Computed values

GGA-PBE predicts that Heusler Ni<sub>2</sub>MnIn has an enthalpy of formation of -0.09 eV atom⁻¹. Experimentally, it has a formation enthalpy of -98 kJ/mol (give or take 0.021, by direct reaction calorimetry).
GGA-PBE gives Cu<sub>2</sub>H<sub>2</sub>OS in Pm, #6 an enthalpy of formation of -0.28 eV atom⁻¹.